## YWO4 [No. 65], -3% biaxial strain parallel to (001), zero out-of-plane strain
r²SCAN results
wavenumber of the lowest-lying optical phonon at the Brillouin zone centre (negative if imaginary): -75.93 cm^-1

## ScZnIn2 [P4/mmm]
r²SCAN+rVV10 results
remark: doubtful: it includes the strain energy of another functional's geometry
enthalpy of formation: -0.40 eV atom⁻¹

## ZnScAsSe [R3m]
PBEsol results
enthalpy of formation: -0.72 eV atom⁻¹

## NiIr3Co4 [No. 21]
PBEsol results
remark: doubtful: it relaxed to a cell whose proportions differ from the given one's by over 8%
electronic DOS in a window of about ±0.4 eV centered on the Fermi energy: 1.388 states/eV per atom
electron spin polarization in an energy window around EF: -13.55 %
Voigt–Reuss–Hill shear modulus: 157.7 GPa
VRH Young's modulus: 398.1 GPa
highest Γ-point phonon frequency of the simulation cell: 267.9 cm^-1
maximum atom-resolved spin moment: 1.246 μB

## Cs2Ga2SeTe3 [No. 5]
HSE06 results
calculated electronic band gap: 2.17 eV

## Hg5SSe4 [I-4m2]
LDA results
remark: doubtful: it includes the strain energy of another functional's geometry
enthalpy of formation: -0.17 eV atom⁻¹

## TeO3 [R-3c], +1.5% uniaxial strain along [0001]
PET-OMAD-S (machine-learned potential) results
volume: 12.2 Å^3/atom
lab value: unstrained TeO3 (R-3c): volume 11.35 Å³/atom (diffraction)

## NaScS2 [No. 160], at the lattice parameters of NaAlS2
HSE06 results
calculated Eg (direct): 3.311 eV

## LaGaZn [C2/m], on the lattice of LaGaAl
LDA results
electronic DOS in a window of about ±0.2 eV centered on the Fermi energy: 0.683 states/eV per atom

## Hf3Fe2Ni [P4/mmm], +3% uniaxial strain along [100]
r²SCAN results
remark: without LO-TO splitting
top zone-centre optical mode: 233 cm^-1

## InHfF5 [No. 44]
r²SCAN+SOC results
remark: doubtful
hole effective mass (harmonic mean over directions): 1.440 m_0

## Mg3TaIr4 [No. 123]
r²SCAN results
calculated electronic band gap: 0.00 eV